| crystal | space group | case | functional | remark | result | measured |
|---|---|---|---|---|---|---|
| ordered CoPtSi0.5Ge0.5 | Pm | - | DFT-r2SCAN | - | magnetic moment 0.41 μB/atom | - |
| ordered Ti0.5Zr0.5S2 | P-3m1 | - | DFT-PBEsol | - | calculated smallest direct gap 0.340 eV | - |
| Ti2Ga | P63/mmc | - | DFT-PBEsol | - | volume 15.6 Å³/atom | volume 16.15 Å³/atom (diffraction) |
| A15 Ti3Pt | - | uniaxially strained by +1.5% along [111] | DFT-PBE | - | density of states within about 0.2 eV of the Fermi level 1.248 states/eV per atom; energy relative to the unstrained cell 1.488 meV/atom; uniaxial stress, positive in tension 2.153 GPa | - |
| MgTiHg6 | P-6m2 | - | DFT-r2SCAN | - | density of states within about 0.2 eV of the Fermi level 0.617 states/eV per atom | - |
| BN | P-6m2 | - | DFT (LDA) | - | electron effective mass 0.81 m_e | - |
| W2MoO9 | P4/mmm | pressure: 10 GPa | DFT-PBEsol | - | calculated band gap 0.00 eV | - |
| PrMn2Ge2C | P4/mmm | - | MACE-MPA-0 (machine-learned potential) | - | shear modulus (Hill average) 65.41 GPa; Young's modulus (Hill average) 165.9 GPa; elastic constant C11 238.6 GPa; elastic constant C12 73.22 GPa; elastic constant C13 76.07 GPa; elastic constant C33 160.9 GPa | - |
| ordered In0.75Ga0.25Sb0.25As0.75 | Pmm2 | -1% (001) biaxial strain | DFT-PBEsol | - | energy relative to the unstrained cell 1.410 meV/atom; mean in-plane stress, positive in tension -0.784 GPa | - |
| CrNiAs2Se6 | C2 | pressure: 8 GPa | rev-vdW-DF2 | - | longest distance from Ni to its first shell of neighbours 2.383 Å; change in volume -12.67 % | - |
| Li6CuCl8 | Fm-3m | - | DFT-PBE | - | formation energy -1.56 eV/atom | - |
| Ge2BiSb3Te8 | Pm | -0.8% biaxial strain in the (001) plane | DFT-PBEsol | - | calculated band gap 0.26 eV | - |
| CdHg3Br8 | P-42m | +2% biaxial strain in the (001) plane | PBE+D3(BJ) | - | volume 33.4 Å³/atom | - |
| trigonal Te | P3121 | +2% biaxial strain in the (0001) plane | r²SCAN+D3(BJ) | - | calculated smallest direct gap 0.514 eV | unstrained Te (P3221): band gap 0.33 eV |
| SrLaInO4 | I4mm | - | revPBE | doubtful: it includes the strain energy of another functional's geometry | formation energy -2.34 eV/atom | - |
| C40 tungsten disilicide | - | +1.6% (0001) biaxial strain | SevenNet-l3i5 (machine-learned potential) | - | volume 13.9 Å³/atom | unstrained WSi2 (I4/mmm): volume 13.48 Å³/atom (diffraction) |
| Sn3S2Se | C2/m | uniaxially strained by +2% along [001] | rev-vdW-DF2 | - | lattice constant a 11.60 Å; lattice constant b 4.100 Å; lattice constant c 12.74 Å; density 5.471 g/cm³; mean distance to the nearest neighbour 2.649 Å; shortest distance from Se to its first shell of neighbours 2.740 Å | - |
| Ca2Cu3O4Cl2 | I4/mmm | - | DFT-HSE06 | - | largest spin moment on one atom 0.752 μB | - |
| RbY2CuS4 | Cmcm | - | DFT-PBE | - | hole mass (harmonic mean over directions) 0.674 m_e | - |
| Ga2AlPAs2 | P3m1 | - | GFN1-xTB (tight binding) | - | volume 22.7 Å³/atom | - |
| Hf3Ta2WN6 | P-6 | uniaxially strained by +1.2% along [1-100] | DFT-PBE | - | density of states within about 0.4 eV of the Fermi level 0.232 states/eV per atom; energy relative to the unstrained cell 1.945 meV/atom; uniaxial stress, positive in tension 4.511 GPa | - |
| LaZnPO | P4/nmm | +1% (100) biaxial strain | PET-OMAD-S (machine-learned potential) | without LO-TO splitting | highest zone-center phonon 400 cm-1 | - |
| Rb2IrF6 | P-3m1 | - | vdW-DF-C09 | - | density of states within about 0.2 eV of the Fermi level 0.807 states/eV per atom; spin polarisation near the Fermi level -98.42 %; largest spin moment on one atom 0.651 μB | - |
| LaBi2ScO6 | R3 | - | DFT-PBE | - | formation energy -2.31 eV/atom | - |